DFT results

[LDA] monoclinic Ge2SiN4 [Pm], +1% [010] uniaxial strain: lattice parameter along the a axis = 7.830 Å, lattice parameter b = 3.035 Å, unit-cell parameter c = 7.840 Å, mass per unit volume = 4.711 g/cm^3, average nearest-neighbour interatomic distance = 1.776 Å, shortest center-to-vertex distance in the Si coordination polyhedron = 1.729 Å
[GFN1-xTB (tight binding)] hexagonal-diamond Ge [P63/mmc], +2% uniaxial strain along [11-20] (remark: without LO-TO splitting): highest phonon wavenumber at q = 0 (without LO–TO splitting) = 229 cm-1; vs measured: unstrained Ge (4-layer polytype, P63/mmc): highest zone-centre phonon 299 cm⁻¹ (powder, Raman)
[PBE+rVV10L] Sr2FeNbO6 [P4/mmm]: total magnetic moment per atom = 0.4 Bohr magnetons per atom
[HSE03] stannite-type CFTSe, biaxial ε∥ = +0.5%, (001) plane: highest spin magnetic moment among all atomic sites = 3.343 μ_B
[LDA] monoclinic AlTaO4 (aluminium tantalate) [C2/m], biaxial ε∥ = -3.6%, (001) plane: theoretical minimum vertical band gap = 4.394 eV
[rSCAN] MoSeTe, freestanding sheet, both in-plane lattice constants changed by +1.5% (remark: doubtful): VBM depth below vacuum = 5.2 eV
[r2SCAN] monoclinic ordered Ba0.5Ca0.5Mg2P2 [P2/m]: theoretical energy band gap = 1.6 eV
[BLYP] orthorhombic ZnSeO4 (zinc selenate) [Pnma]: volume per atom = 14 A^3/atom
[PBEsol] tetragonal MnAgAl2 [P4/mmm], lattice parameters set to MnNiAl2 values: total magnetic moment per atom = 0.3 Bohr magnetons per atom
[PET-OMAD-S (machine-learned potential)] cubic Cs (cesium) [Im-3m]: volume per atom = 105 A^3/atom; vs measured: volume 111.66 Å³/atom (78 K, diffraction)
[CHGNet 0.3.0 (machine-learned potential)] tetragonal Ba3ZrTi2O9 [P4mm], biaxial ε∥ = -3.6%, (001) plane: ΔE vs. the undeformed cell = 14.32 meV/atom, direction-averaged in-plane stress σip (positive for tension) = -2.994 GPa
[r2SCAN] hexagonal Nb5C6 [P63/mcm]: volume per atom = 12 A^3/atom